Within PET-OMAD-S (machine-learned potential), Au₂TlNaTe₂ (P3̄m1) (remark: without LO-TO splitting) is found to have a top optical phonon of 139 cm-1.

PdGe (P213) (at 15 GPa) was studied in HSE06 (remark: without LO-TO splitting), where its top optical phonon equals 222 cm-1.

Within r²SCAN, ZnPtH6 (R-3) (remark: without LO-TO splitting) is found to have a top optical phonon of 2191 cm-1.

Within r²SCAN, HgCd₂Mg₂S₅ (Imm2) (remark: without LO-TO splitting) is found to have a top optical phonon of 359 cm-1.

Cu₃PtRh₂ (Amm2) was studied in r²SCAN (remark: without LO-TO splitting), where its top optical phonon equals 238 cm-1.

AuBS₂ (I4̄2d) was studied in LDA (remark: without LO-TO splitting), where its top optical phonon equals 629 cm-1.

Within r²SCAN, ZnRu₂V (P4/mmm) (remark: without LO-TO splitting) is found to have a top optical phonon of 272 cm-1.

In experiments on unstrained SnZnCu2Se4 (I-4), the highest zone-centre phonon is 236 cm⁻¹ (powder, Raman). Within r²SCAN, stannite-type SnZnCu₂Se₄ (-2% equibiaxial strain in (110)) (remark: without LO-TO splitting) is found to have a top optical phonon of 234 cm-1.

stannite InZn₂CuS₄ (I4̄2m) (uniaxially strained by +2.4% along [110]) was studied in PBEsol+D3(BJ) (remark: without LO-TO splitting), where its top optical phonon equals 351 cm-1.

Within PBEsol, CoAuSe₂ (P6₃/mmc) (cell parameters taken from AuCoS₂) (remark: without LO-TO splitting) is found to have a top optical phonon of 396 cm-1.

CuNi₄Hf (F4̄3m) was studied in MACE-MPA-0 (machine-learned potential) (remark: without LO-TO splitting), where its top optical phonon equals 354 cm-1.

RbMg4P2Sb (P4/mmm) was studied in PET-OMat-S (machine-learned potential) (remark: without LO-TO splitting), where its top optical phonon equals 319 cm-1.

Al₃AuRu₂ (P4/mmm) was studied in PBEsol (remark: without LO-TO splitting), where its top optical phonon equals 419 cm-1.

Within PBEsol, Al₂PtSrSi (I4mm) (remark: without LO-TO splitting) is found to have a top optical phonon of 348 cm-1.

InCr₂B₂ (Cmmm) (uniaxially strained by +1.5% along [010]) was studied in r²SCAN (remark: without LO-TO splitting), where its top optical phonon equals 903 cm-1.

AgCu2Al2 (P3m1) was studied in PET-MAD-S 1.6 (machine-learned potential) (remark: without LO-TO splitting), where its top optical phonon equals 343 cm-1.

Within PBEsol, ZnMg₃S₄ (R3̄m) (remark: without LO-TO splitting) is found to have a top optical phonon of 388 cm-1.

Within HISS, ZnNiTe (P4/nmm) (remark: without LO-TO splitting) is found to have a top optical phonon of 197 cm-1.

L12 CoNi₃ (+1.6% equibiaxial strain in (001)) was studied in PET-OMat-S (machine-learned potential) (remark: without LO-TO splitting), where its top optical phonon equals 272 cm-1.

Zn₃CdSe₃Te (P3m1) (uniaxial [112̄0] strain of +1.5%, laterally clamped) was studied in r²SCAN (remark: without LO-TO splitting), where its top optical phonon equals 222 cm-1.

When unstrained C (diamond, Fd-3m) is measured, the highest zone-centre phonon is 1333 cm⁻¹ (single crystal, confocal micro-Raman). Within GFN1-xTB (tight binding), cubic diamond (C) (+2.25% shear, axes [001] and [110]) (remark: without LO-TO splitting) is found to have a top optical phonon of 1342 cm-1.

Within MACE-MPA-0 (machine-learned potential), PbGe₂Si₅ (Pmm2) (remark: without LO-TO splitting) is found to have a top optical phonon of 397 cm-1.

Pt₅Rh (C2/m) was studied in PBEsol (remark: without LO-TO splitting), where its top optical phonon equals 214 cm-1.

Within r²SCAN+D3(BJ)-ATM, BiCa₂ScO₆ (R3) (remark: without LO-TO splitting) is found to have a top optical phonon of 683 cm-1.